Simulation summary

Q: What does r2SCAN give for NaTiH4 (P-6)?
A: The maximum local magnetic moment is 0.81 μ_B, the μ_0M_s is 0.24 T, the absolute DOS spin polarization at EF is 100 % and the E(lowest non-FM order) − E(FM) is 7 meV per magnetic atom.

Q: What does PBE give for tetragonal Mn2RhSn (I-4m2)?
A: The maximum local magnetic moment is 3.41 μ_B, the μ_0M_s is 0.14 T, the absolute DOS spin polarization at EF is 20 % and the E(lowest non-FM order) − E(FM) is -218 meV per magnetic atom.
When it is measured, the ordered moment is 3.59 μB (inverse tetragonal Heusler, for Mn, 1.8 K, powder neutron diffraction) and the saturation moment per atom is 0.4925 μB (inverse tetragonal Heusler, 1.8 K, SQUID magnetometry).

Task: estimate the r2SCAN+U result for ZnCoCr4O8 (F-43m).
Answer: maximum local magnetic moment 2.49 μ_B, μ_0M_s 0.24 T and E(lowest non-FM order) − E(FM) -37 meV per magnetic atom

Q: What does r2SCAN give for GdFe2Co4Si2 (P4/mmm)?
A: The maximum local magnetic moment is 7.15 μ_B, the μ_0M_s is 0.40 T, the absolute DOS spin polarization at EF is 7 % and the E(lowest non-FM order) − E(FM) is -13 meV per magnetic atom.

Q: What does r2SCAN+U give for K2MgCrF6 (I4/mmm) (remark: the magnetic order is undecided)?
A: The maximum local magnetic moment is 3.12 μ_B, the μ_0M_s is 0.34 T and the E(lowest non-FM order) − E(FM) is 0.0 meV per magnetic atom.

Task: estimate the r2SCAN result for U2Ru3Pt3 (R-3m).
Answer: maximum local magnetic moment 1.03 μ_B, μ_0M_s 0.08 T, absolute DOS spin polarization at EF 50 % and E(lowest non-FM order) − E(FM) 11.4 meV per magnetic atom

Q: What does r2SCANh give for K2MnOF4 (P4/mmm)?
A: The maximum local magnetic moment is 2.35 μ_B, the μ_0M_s is 0.00 T and the E(lowest non-FM order) − E(FM) is -115 meV per magnetic atom.

Q: What does r2SCAN give for NaMnAsPO7 (P1)?
A: The maximum local magnetic moment is 3.28 μ_B, the μ_0M_s is 0.00 T and the E(lowest non-FM order) − E(FM) is -4 meV per magnetic atom.